Simulation summary

[r²SCAN+rVV10] half-Heusler ZrIrAs: E_form = -1.04 eV atom⁻¹
[r2SCAN] C1 Ca1 F4 Sm2 (space group R-3m, #166): E_form = -3.23 eV atom⁻¹
[r2SCAN] C14 SrMg2 (space group P63/mmc, #194): E_form = -0.11 eV atom⁻¹; vs lab value: formation enthalpy = -0.0738 eV per atom
[r²SCAN+rVV10] LiAg2TaS4 (lithium silver tantalum sulfide) (space group I-42m, #121): E_form = -0.77 eV atom⁻¹
[r2SCAN] Sr2La3H13 (strontium lanthanum hydride) (space group C2, #5): E_form = -0.68 eV atom⁻¹
[PBE] W (space group Im-3m): E_form = 0.00 eV atom⁻¹
[r²SCAN+rVV10] NaCl-type lanthanum nitride: E_form = -1.58 eV atom⁻¹; vs lab value: formation enthalpy = -299.4 kJ/mol (298 K)
[PBE] intermetallic Ir2Be (space group I4/mcm, #140): E_form = -0.19 eV atom⁻¹
[r2SCAN] B2 Be2 C1 Lu1 (space group I4/mmm, #139): E_form = -0.27 eV atom⁻¹
[r²SCAN+rVV10] Ta2Se (space group P4/nmm): E_form = -0.54 eV atom⁻¹
[r2SCAN] intermetallic Tm5Pd2Bi (space group I4/mcm, #140): E_form = -0.78 eV atom⁻¹
[r2SCAN] intermetallic ZrIr2Zn (space group Fm-3m, #225): E_form = -0.73 eV atom⁻¹
[r²SCAN+rVV10] NaAcTe2 (space group R-3m): E_form = -1.66 eV atom⁻¹
[r2SCAN] RbBaBiF6 (rubidium barium bismuth fluoride) (space group P-6, #174): E_form = -3.23 eV atom⁻¹
[r2SCAN] Li1 N2 P1 (space group I-42d, #122): E_form = -0.96 eV atom⁻¹
[r2SCAN] Pd7InPo2 (space group I4/mmm): E_form = -0.32 eV atom⁻¹
[r2SCAN] Li2MgCl4 (lithium magnesium chloride) (space group Imma, #74): E_form = -2.12 eV atom⁻¹
[r²SCAN+D4] ZnW2S7 (space group C2): E_form = -0.46 eV atom⁻¹
[r2SCAN] B2 cobalt aluminide (space group Pm-3m, #221): E_form = -0.54 eV atom⁻¹; vs lab value: formation enthalpy = -26.4 kcal/mol (298 K)
[vdW-DF-cx] Tl2ZnSe4 (thallium zinc selenide) (space group P1, #1): E_form = -0.24 eV atom⁻¹
[r2SCAN] F1 Li3 O4 S1 (space group P4/nmm, #129): E_form = -2.27 eV atom⁻¹
[r2SCAN] NaAlO2 (sodium metaaluminate) (space group P41212, #92): E_form = -2.81 eV atom⁻¹; vs lab value: NaAlO2 (Pna21): formation enthalpy = -273 kcal/mol (298 K)
[r²SCAN+rVV10] YZrTe (yttrium zirconium telluride) (space group I4/mmm, #139): E_form = -0.99 eV atom⁻¹
[r²SCAN+rVV10] Ag2ZnTiO4 (silver zinc titanium oxide) (space group C2/m, #12): E_form = -1.75 eV atom⁻¹
[r²SCAN+rVV10] PaTe (protactinium telluride) (space group Pm-3m, #221), non-spin-polarized: E_form = -0.72 eV atom⁻¹
[r2SCAN] intermetallic Ti5Ga3 (space group P63/mcm, #193): E_form = -0.48 eV atom⁻¹
[PBE] cubic Laves phase SrRh2: E_form = -0.24 eV atom⁻¹
[r2SCAN] ordered Mg2.5Hg0.5Pd2Pt (space group P4mm, #99): E_form = -0.67 eV atom⁻¹
[r2SCAN] LaNiSb (lanthanum nickel antimonide) (space group P63/mmc, #194): E_form = -0.97 eV atom⁻¹
[r2SCAN] CaMgSc2O5 (calcium magnesium scandium oxide) (space group Cmcm, #63): E_form = -3.51 eV atom⁻¹
[PBE] NbRe (space group Pm-3m): E_form = -0.28 eV atom⁻¹
[r2SCAN] Rh2TlSi (space group Pmmn): E_form = -0.51 eV atom⁻¹